DFT results

AsCrO5Zn (space group No. 15) by r2SCAN+U -> bulk modulus 143 GPa
Al2S6Zn3 (space group No. 146), (10-10) face by DFT-r2SCAN -> surface formation energy 0.65 J m⁻²
sinhalite (AlBMgO4) by r2SCAN+rVV10 -> shear modulus μ 124 GPa, Young's modulus E 304 GPa
Y2CoRu3 (space group R-3m), (01-12) surface by DFT-r2SCAN -> surface formation energy 1.90 J m⁻²
LiMn2O4 (space group I41/amd) by DFT-r2SCAN -> largest atomic magnetic moment 2.83 μ_B, magnetisation μ_0M 0.00 T, magnitude of the spin polarisation P at the Fermi energy 0.00 %, energy advantage of parallel spin alignment over the best alternative arrangement -83 meV per magnetic atom
Ir2Ni3 (space group No. 166), (01-15) face by DFT-r2SCAN -> electron work function 5.17 eV
NbGe2 (space group P6222) by DFT-r2SCAN -> volume per atom 16.2 Å^3/atom
La3CuO6 (space group P2/m) by r2SCAN+U -> volume per atom 14.9 Å^3/atom
Pt2SiY (space group No. 62) by DFT-r2SCAN -> formation energy per atom -1.24 eV atom⁻¹
IrSb2 (space group P21/c) by DFT-HSE06 -> calculated bandgap energy 0.76 eV [expt.: band gap 0.98 eV (polycrystal, from high-temperature transport measurements)]
SrV2O5 (space group Pmmn) by G0W0@HSE06 -> minimum direct quasiparticle gap within a single spin channel (G_0W_0, HSE06 starting point) 4.01 eV, CBM exchange splitting (G0W0, HSE06 starting point) 0.00 eV, bandgap from single-shot GW on top of HSE06 3.96 eV, energy separation between spin-up and spin-down valence band maxima from one-shot GW on HSE06 0.00 eV
Pt3Ru4 (space group No. 139) by the RPA on formation and cohesion (on r2SCAN's orbitals) -> RPA atomization energy per atom 6.18 eV atom⁻¹, E_f (RPA) -0.03 eV atom⁻¹
H3NiRb (space group No. 194) by DFT-r2SCAN -> volume per atom 13.8 Å^3/atom
half-Heusler PtSbY by derived from the RPA on a second structure type (on r2SCAN's orbitals) -> unsigned energy difference vs. the ZrBeSi-type structure (RPA) 147 meV atom⁻¹
AlCuTa (space group No. 38), (311) face by DFT-r2SCAN -> surface formation energy 2.37 J m⁻²
Pt9In2Bi (space group P4/mmm), (113) surface by DFT-r2SCAN -> surface formation energy 1.32 J m⁻²
B2 CoHf (space group No. 221) by DFT-r2SCAN -> shear modulus μ 85 GPa, Young's modulus E 216 GPa
Mg3S4Zn (space group No. 215) by r2SCAN+rVV10 -> volume per atom 21.7 Å^3/atom
NaAl3Si3O11 (space group Cc) by DFT-r2SCAN -> formation energy per atom -3.06 eV atom⁻¹
CN3Ti4 (space group No. 12) by derived from a Pourbaix diagram (r2SCAN, with tabulated energies of ions and oxides) -> maximum aqueous decomposition free energy per nitrogen atom between −0.5 and 0 V at pH 1 3.449 eV
Au2CdTh (space group No. 225), (331) face by DFT-r2SCAN -> surface formation energy 1.13 J m⁻²
HgK2Se2 (space group No. 139) by AFQMC on cohesion (with the RPA's size correction) -> auxiliary-field QMC cohesive energy E_coh 2.465 eV atom⁻¹, relative correlation contribution to the cohesive energy 39 %
TiS2 (space group P-3m1) by the RPA on formation and cohesion (on r2SCAN's orbitals) -> RPA atomization energy per atom 4.75 eV atom⁻¹ [expt.: cohesive energy 326.2 kcal/mol (CdI2 type)]
GeIr2Y2 (space group No. 15) by DFT-r2SCAN -> mass density 10.49 g/cm³, E_hull (compound itself excluded from the hull) 5 meV atom⁻¹, atomization energy per atom 6.22 eV atom⁻¹, density of states at the Fermi level 0.66 per eV per atom
Cs2H4Mg (space group No. 139) by DFT-r2SCAN -> shear modulus μ 12 GPa, Young's modulus E 29 GPa
O4VZn2 (space group No. 74), (001) face by DFT-r2SCAN -> E_vac − E_VBM 5.30 eV
Nb4FeP (space group I422), (301) surface by DFT-r2SCAN -> electron work function 3.75 eV
Al5Mn2Sc (space group No. 139) by DFT-r2SCAN -> formation energy per atom -0.39 eV atom⁻¹
Au3In4La (space group No. 123), (112) face by DFT-r2SCAN -> surface formation energy 0.74 J m⁻²
BaBr3Cs (space group No. 161) by DFT-HSE06 -> calculated bandgap energy 5.64 eV
Al4InSb5 (space group No. 44) by r2SCAN+rVV10 -> volume per atom 30.2 Å^3/atom
SrAlSiN3 (space group Cc) by diffusion Monte Carlo on cohesion (with LDA's fixed nodes) -> atomisation energy per atom calculated with diffusion QMC 5.546 eV atom⁻¹